formula	space group	system	method	remark	result	experimental value
cubic ErOH	No. 216	-	HSE06	-	magnetic moment per atom 1.00 μ_B/atom	-
hexagonal TiNi₃SiGe	No. 187	pressurized to 6 GPa	vdW-DF2	-	mean atomic volume 13.2 Å³/atom	-
trigonal In₃NAs₂	No. 156	-	PET-OMat-S (machine-learned potential)	-	mean atomic volume 24.8 Å³/atom	-
monoclinic Ga₂SeS	No. 10	ε = +1% along [010], all other strain components zero	AK13	-	effective mass of electrons 0.51 m₀	-
monoclinic InAl₂As₃	No. 9	-	MACE-MPA-0+D3(BJ) (machine-learned potential)	-	mean atomic volume 24.4 Å³/atom	-
tetragonal SrNa₂S₂	No. 139	-	PBEsol	without LO-TO splitting	highest phonon wavenumber at q = 0 (without LO–TO splitting) 269 cm-1	-
body-centered tetragonal In	-	-	WC	-	mean atomic volume 25.8 Å³/atom	volume = 26.02 Å³/atom (diffraction)
face-centered cubic Pd	-	-0.75% biaxial strain parallel to (111)	PET-MAD-S 1.6 (machine-learned potential)	-	mean atomic volume 14.8 Å³/atom	unstrained Pd (Fm-3m): volume = 14.75 Å³/atom (diffraction)
cubic TiAgNiGa	No. 216	-	PET-OMat-S (machine-learned potential)	without LO-TO splitting	highest phonon wavenumber at q = 0 (without LO–TO splitting) 219 cm-1	-
tetragonal Ta₂CrPd₉	No. 123	-	PBEsol	-	heat of formation -0.36 eV/atom	-
monoclinic Li₂YScS₄	No. 10	-	SevenNet-0 (machine-learned potential)	-	heat of formation -1.81 eV/atom	-
CdGeP₂ chalcopyrite	-	+1.5% biaxial strain parallel to (001)	HSE06	-	unit cell dimension a 5.848 Å; c-axis length 10.65 Å; D_calc 4.505 g/cm^3; average nearest-neighbor distance ⟨dNN⟩ 2.403 Å; shortest Cd–neighbor distance in the first coordination shell 2.589 Å; longest Cd bond length in the first coordination shell 2.589 Å	unstrained CdGeP2 (chalcopyrite, I-42d): a = 5.74, c = 10.776 Å (298 K), density = 4.48 g/cm³
tetragonal Sr₂Cd₃ZnGa₄	No. 115	-	PET-OMat-S (machine-learned potential)	without LO-TO splitting	highest phonon wavenumber at q = 0 (without LO–TO splitting) 180 cm-1	-
tetragonal LiZn₂GaS₄	No. 121	-2.4% biaxial strain parallel to (100)	MACE-MPA-0+D3(BJ) (machine-learned potential)	-	mean atomic volume 19.2 Å³/atom	-
trigonal HgMn₃Se₃Te	No. 156	ferromagnetic	PBEsol	-	magnetic moment per atom 1.86 μ_B/atom	-
tetragonal Y₃Ru₂In	No. 123	ε = +2% along [100], all other strain components zero	r2SCAN	-	D(E) averaged from about 0.2 eV below to about 0.2 eV above EF 0.511 states/eV per atom; total energy per atom referenced to zero strain 4.238 meV atom⁻¹; uniaxial stress (tension positive) 3.067 GPa	-
tetragonal GdAuOSe	No. 129	-	WC	-	effective mass of electrons 0.12 m₀	-
trigonal TaCr₃Al₂C₂	No. 156	-	PBEsol	-	C33 352.4 GPa; C44 147.8 GPa; ν_VRH 0.218; longitudinal sound speed in the polycrystalline material 7.187 km/s; polycrystalline transverse sound velocity 4.314 km/s; θD from the mean sound velocity 626.0 K	-
tetragonal BaAs₂Nb₂O₉	No. 139	-	r2SCAN+D3(BJ)	-	D_calc 5.845 g/cm^3; average nearest-neighbor distance ⟨dNN⟩ 2.019 Å; unit cell dimension a 4.047 Å; c-axis length 21.41 Å; average As-site bond length (4 nearest neighbors) 2.015 Å	-
orthorhombic ScBiO₄	No. 65	-0.5% biaxial strain parallel to (010)	PBEsol	-	median of the energy distribution of optical transitions 5.827 eV; total energy per atom referenced to zero strain 1.067 meV atom⁻¹; average of the two in-plane principal stresses (tension taken as positive) -2.283 GPa	-
trigonal BaZn₂As₂	No. 164	+2% biaxial strain in (0001), no Poisson relaxation	r2SCAN-L	-	median of the energy distribution of optical transitions 3.150 eV; total energy per atom referenced to zero strain 5.626 meV atom⁻¹; average of the two in-plane principal stresses (tension taken as positive) 2.296 GPa	-
monoclinic C₁₀H₁₀Cl₄N₂Zn	No. 14	-	CAM-B3LYP	-	theoretical VBM–CBM gap 6.37 eV	-
rhombohedral AgCuCl₆	No. 148	pressurized to 3 GPa	MS2	-	D(E) averaged from about 0.2 eV below to about 0.2 eV above EF 0.684 states/eV per atom	-
Ir4SiGe	Pmn21	-	PBEsol	-	θD from the mean sound velocity 347.5 K	-
Cd2Zn2SeTe3	P3m1	-	vdW-DF3-opt2	-	heat of formation -0.39 eV/atom	-
Cs2SnCl3Br	I4mm	-	PBEsol	-	lowest zone-centre optic mode frequency (negative when imaginary) 16.78 cm-1	-
orthorhombic IrFeZn₆	No. 25	-	optPBE-vdW	not the ground state	D(E) averaged from about 0.2 eV below to about 0.2 eV above EF 0.564 states/eV per atom; spin polarization near the Fermi level -40.24 %; maximum spin magnetic moment on a single atom 2.123 Bohr magnetons	-
orthorhombic CoPtNi₂Si₅	No. 44	+4.5% biaxial strain parallel to (001)	r2SCAN	-	unit cell dimension a 3.948 Å; unit-cell parameter b 3.959 Å; c-axis length 15.79 Å; D_calc 6.886 g/cm^3; average nearest-neighbor distance ⟨dNN⟩ 2.327 Å; shortest Pt–neighbor distance in the first coordination shell 2.485 Å	-
Au2GaSb2	Cmc21	-	r2SCAN	-	θD from the mean sound velocity 171.1 K	-
orthorhombic Mg₄GaPb	No. 74	-	MACE-MPA-0 (machine-learned potential)	-	polycrystalline transverse sound velocity 2.126 km/s; θD from the mean sound velocity 241.3 K	-
tetragonal ScAg₅As	No. 123	+2% biaxial strain in (001), no Poisson relaxation	PBEsol	-	D(E) averaged from about 0.2 eV below to about 0.2 eV above EF 0.527 states/eV per atom; total energy per atom referenced to zero strain 8.504 meV atom⁻¹; average of the two in-plane principal stresses (tension taken as positive) 3.489 GPa	-
hexagonal ScP	No. 194	-	PET-OMat-S (machine-learned potential)	-	compression modulus 96 GPa	-